Simulation summary

cubic perovskite PbTiO$_{3}$ / r2SCAN (remark: without LO-TO splitting) / highest zone-center phonon: 483 cm⁻¹; vs lab value: PbTiO3 (tetragonal perovskite, P4mm): highest zone-centre phonon 626.8 cm⁻¹ (ceramic, 300 K, unpolarised Raman)
Al4As3Sb (Pmm2), -2.4% biaxial strain in the (100) plane / LDA (remark: without LO-TO splitting) / highest zone-center phonon: 389 cm⁻¹
MgHf$_{2}$O$_{5}$ (#63), at 5 GPa / LDA / computed band gap: 4.84 eV
CaPbTe$_{2}$ (#123), +2.4% biaxial strain in the (001) plane, other dimensions held / PBE / mean distance to the nearest neighbour: 3.244 Å / shortest distance from Pb to its first shell of neighbours: 3.244 Å / longest distance from Pb to its first shell of neighbours: 3.326 Å
Ga4TeSe3 (P3m1), +0.8% biaxial strain in the (0001) plane / PBE+D3(BJ) (remark: doubtful: the gap is so narrow that the bands may be inverted) / electron effective mass: 0.07 electron masses
TiWAl$_{6}$ (#123), -2.4% biaxial strain in the (001) plane, other dimensions held / PBE / mean distance to the nearest neighbour: 2.636 Å / shortest distance from Ti to its first shell of neighbours: 2.636 Å / longest distance from Ti to its first shell of neighbours: 2.810 Å
hexagonal-diamond Ge (#194) / HSE06 / computed smallest direct gap: 0.281 eV
WMoS4 (P-6m2) / PBE+D3(BJ) / computed smallest direct gap: 1.531 eV; vs lab value: Mo0.5W0.5S2 (alloy, P63/mmc): smallest direct gap 1.86 eV (300 K, A exciton transition energy, exciton binding not added)
wolframite-type ScTaO4 (P2/c), -1.5% uniaxial strain along [100], other dimensions held / PBE / mean distance to the nearest neighbour: 1.962 Å / shortest distance from Sc to its first shell of neighbours: 2.078 Å / longest distance from Sc to its first shell of neighbours: 2.175 Å
zinc-blende ZnO / PBE / bulk modulus: 130 GPa; vs lab value: ZnO (P63mc): bulk modulus 143 GPa
rock-salt ZrC / PBEsol / bulk modulus: 237 GPa; vs lab value: bulk modulus 223 GPa (rock salt, single crystal, from measured single-crystal elastic constants)
CoAg (#194) / EAM (force field) / lowest optical phonon at the zone centre (negative if imaginary): 64.35 cm⁻¹